DFT results

Compound & Space group & System & Method & Remark & Result & measured \\
\hline
LiC2O2 & C2/m & Si substituting for C (site 2 of 2), 1 in 20 & vdW-DF3-opt2 & - & calculated widest gap near the Fermi level 1.635 eV; calculated gap between filled and empty levels 1.635 eV & - \\
Ca4Sb2S & I-42d & Bi substituting for Sb, 1 in 8 & sX-LDA & - & calculated widest gap near the Fermi level 1.198 eV; calculated gap between filled and empty levels 1.198 eV & - \\
Rb2SeF4Br2 & I4/mmm & - & HSE06 & - & calculated widest gap near the Fermi level 2.945 eV; calculated gap between filled and empty levels 2.945 eV & - \\
6H-silicon carbide & P63mc, no. 186 & F_C (site 1 of 3), sublattice concentration 1/24 & HSE06 & doubtful: the cell, or its vacuum, may be too small for this result & calculated widest gap near the Fermi level 1.752 eV & undoped SiC (6H, P63mc): band gap = 3.0 eV (UV-Vis-NIR transmission) \\
Pb7S3SeTe3 & Cm, no. 8 & Bi_Pb (site 4 of 7), sublattice concentration 1/21 & HSE06 & - & calculated widest gap near the Fermi level 0.544 eV; calculated gap between filled and empty levels 0.000 eV & - \\
Mo2Ag6O7F3Cl & P3m1, no. 156 & neutral V_O (site 1 of 3), 38 atoms/cell & GW (G0W0 from r²SCAN) & - & calculated widest gap near the Fermi level 3.063 eV; calculated gap between filled and empty levels 3.063 eV & - \\
BeCu2SnTe4 & I-4 & As substituting for Te, 1 in 16 & HSE06 & - & calculated widest gap near the Fermi level 0.551 eV; calculated gap between filled and empty levels 0.000 eV & - \\
Al4GaIn2As7 & R3m, no. 160 & neutral Ga_i, 42 atoms/cell & r2SCAN & - & calculated widest gap near the Fermi level 0.883 eV; calculated gap between filled and empty levels 0.000 eV & - \\
lithium hexafluorotantalate & R-3, no. 148 & Zn_Li, sublattice concentration 1/4 & HSE06 & - & calculated widest gap near the Fermi level 7.220 eV; calculated gap between filled and empty levels 0.069 eV; net spin moment of the cell 1 μB; largest spin moment on one atom 0.271 μB & - \\
Ge8SSe2Te5 & Pm, no. 6 & neutral Te_Se (3-fold site), 32 atoms/cell & HSE06 & - & calculated widest gap near the Fermi level 0.665 eV; calculated gap between filled and empty levels 0.665 eV & - \\
Cd3STe2 & P3m1, no. 156 & - & HSE06 & - & calculated widest gap near the Fermi level 1.001 eV; calculated gap between filled and empty levels 1.001 eV & - \\
ZrIBr2 & Amm2, no. 38 & - & MS1 & - & calculated widest gap near the Fermi level 1.133 eV; calculated gap between filled and empty levels 0.330 eV & - \\